At the DFT-PBEsol level, AlN (aluminum nitride) (+2% biaxial strain in the (0001) plane) shows a volume of 11 Å³ per atom. Experiment gives unstrained AlN (P63mc) a volume of 10.43 Å³/atom (diffraction).

At the DFT (r2SCAN) level, ordered Ge0.25Si0.75 in P3m1 (-1% uniaxial strain along [0001]) shows a volume of 21 Å³ per atom.

At the DFT (LDA) level, rock-salt PbSe in Fm-3m (+4.5% uniaxial strain along [001]) shows a volume of 28 Å³ per atom. As measured, unstrained PbSe (Fm-3m) has a volume of 28.71 Å³/atom (diffraction).

According to DFT-PBE, SnPbTe2 in P4/mmm has a volume of 34 Å³ per atom.

At the DFT (r2SCAN) level, AlAs (aluminum arsenide) shows a volume of 23 Å³ per atom. In experiments on AlAs (F-43m), the volume is 22.67 Å³/atom (diffraction).

According to DFT-PBEsol, A15 V3Si in Pm-3n has a volume of 13 Å³ per atom. As measured, it has a volume of 13.24 Å³/atom (diffraction).

At the PET-MAD-S 1.6 (machine-learned potential) level, SnSi5 in I-4m2 (+3% biaxial strain in the (001) plane) shows a volume of 23 Å³ per atom.

At the DFT-PBE level, cubic diamond (carbon) (at 3 GPa) shows a volume of 6 Å³ per atom. Experimentally, C (Fd-3m) at ambient pressure has a volume of 5.67 Å³/atom (313 K, diffraction).

At the revPBE+D3(BJ) level, KH (potassium hydride) in Fm-3m shows a volume of 22 Å³ per atom. In experiments on it, the volume is 23.15 Å³/atom (diffraction).

According to DFT-PBEsol, Re in Im-3m has a volume of 15 Å³ per atom. In experiments on Re (P63/mmc), the volume is 14.71 Å³/atom (diffraction).

According to SevenNet-l3i5 (machine-learned potential), breithauptite (NiSb) in P63/mmc (+1.5% uniaxial strain along [0001]) has a volume of 18 Å³ per atom. Experimentally, unstrained NiSb (P63/mmc) has a volume of 17.28 Å³/atom (diffraction).

At the PW91 level, B19 IrMo shows a volume of 15 Å³ per atom. In the lab, IrMo (Pmma) shows a volume of 14.64 Å³/atom (diffraction).